{"formula": "TiIrZnCu", "sg": "F-43m", "xc": "DFT-PBEsol", "remark": "doubtful: the cell is unstable against strain in DFT", "elastic constant C11 [GPa]": 174.2, "elastic constant C12 [GPa]": 194.0, "elastic constant C44 [GPa]": 69.81}
{"formula": "TiPd3", "sg": "I4/mmm", "experimental value": "TiPd3 (Pm-3m): volume 13.94 Å³/atom (diffraction)", "xc": "DFT (r2SCAN)", "volume [Å³ per atom]": 14.8}
{"formula": "TaPt3Zn2", "sg": "P4/mmm", "xc": "DFT (LDA)", "density of states within about 0.2 eV of the Fermi level [states/eV per atom]": 0.362}
{"formula": "AgCuIn2Se4", "sg": "I-4", "case": "at 4 GPa", "experimental value": "AgCuIn2Se4 (alloy, I-42d): band gap 1.09 eV (film, 300 K, optical transmission)", "xc": "hybrid DFT (HSE06)", "calculated smallest direct gap [eV]": 0.968}
{"formula": "ordered Ba0.75Sr0.25C2", "sg": "C2", "xc": "PET-OMAD-S+D3(BJ) (machine-learned potential)", "volume [Å³ per atom]": 20.9}
{"formula": "Cd6ZnS2Se5", "sg": "R3m", "xc": "Stillinger-Weber (force field)", "bulk modulus [GPa]": 58}
{"formula": "CuBTeSe", "sg": "Cc", "xc": "SevenNet-l3i5 (machine-learned potential)", "lowest optical phonon at the zone centre (negative if imaginary) [cm⁻¹]": 55.81}
{"formula": "HfMoSn", "sg": "I4/mmm", "case": "lattice parameters set to HfNbSn values", "xc": "hybrid DFT (HSE06)", "density of states within about 0.2 eV of the Fermi level [states/eV per atom]": 0.494}
{"formula": "HfNbO4", "sg": "I-4m2", "case": "under 8 GPa", "xc": "WC", "density of states within about 0.2 eV of the Fermi level [states/eV per atom]": 0.738}
{"formula": "zinc sulfide (ZnS)", "sg": "P3m1", "experimental value": "ZnS (phase not stated): static permittivity 8 (impurity-activated phosphor, unexcited, approximate value)", "xc": "DFT (r2SCAN)", "static dielectric constant": 8.5}
{"formula": "CdPtNiZn", "sg": "I-4m2", "xc": "DFT (r2SCAN)", "resistivity at 300 K [μΩ cm]": 5.1}
{"formula": "ordered ZnSe0.125Te0.875", "sg": "P3m1", "xc": "rVV10", "remark": "doubtful: it includes the strain energy of another functional's geometry", "formation energy [eV per atom]": -0.44}
{"formula": "VTiCN", "sg": "R-3m", "xc": "DFT (r2SCAN)", "volume [Å³ per atom]": 9.3}
{"formula": "La4Pd2Zn2BC", "sg": "I4/mmm", "case": "ε_[100] = +2.4%, uniaxial", "xc": "DFT (r2SCAN)", "remark": "without LO-TO splitting", "highest zone-center phonon frequency [cm⁻¹]": 804}
{"formula": "magnesium telluride (MgTe)", "sg": "P3m1", "xc": "DFT (r2SCAN)", "lowest optical phonon at the zone centre (negative if imaginary) [cm⁻¹]": 15.30, "mean electronic relative permittivity": 4.956, "long-wavelength refractive index (mean over directions)": 2.226, "birefringence (extraordinary less ordinary index)": 0.004}
{"formula": "Zn3Zr2TiN6", "sg": "P31m", "xc": "DFT-PBEsol", "longitudinal speed of sound in a polycrystal [km/s]": 6.989, "transverse speed of sound in a polycrystal [km/s]": 3.627, "elastic Debye temperature [K]": 534.5}
{"formula": "Cd2BiSbO6", "sg": "R-3", "xc": "HSE06+BSE", "refractive index at 589 nm with excitons": 2.453}
{"formula": "In2Al2AsSb3", "sg": "Pmm2", "xc": "DFT (r2SCAN)", "formation energy [eV per atom]": -0.29}
{"formula": "Hf4NbVC6", "sg": "C2/m", "xc": "hybrid DFT (HSE06)", "remark": "without LO-TO splitting", "highest zone-center phonon frequency [cm⁻¹]": 737}
{"formula": "Rh5Ir", "sg": "P4/mmm", "xc": "MS-PBEl", "density of states within about 0.2 eV of the Fermi level [states/eV per atom]": 1.133}
{"formula": "MgYCu2", "sg": "Fm-3m", "case": "on the lattice of MgScCu2", "xc": "DFT (r2SCAN)", "density of states within about 0.2 eV of the Fermi level [states/eV per atom]": 0.708, "mean Fermi velocity [10⁵ m/s]": 4.910}
{"formula": "Li2SrSnSe4", "sg": "I-42m", "xc": "r²SCAN+D3(BJ)-ATM", "remark": "doubtful: it includes the strain energy of another functional's geometry", "formation energy [eV per atom]": -1.34}
{"formula": "ordered Cs0.5Rb0.5CdP", "sg": "P4mm", "xc": "PET-MAD-S 1.6+D3(BJ) (machine-learned potential)", "formation energy [eV per atom]": -0.49}
{"formula": "NbPdSi", "sg": "P-62m", "xc": "DFT (r2SCAN)", "remark": "doubtful", "resistivity from phonons at 300 K (in the basal plane) [μΩ cm]": 287.0, "resistivity from phonons at 300 K (along c) [μΩ cm]": 203.6, "electron-phonon coupling constant λ": 2.555, "electrons' mean free path at 300 K [nm]": 1.041}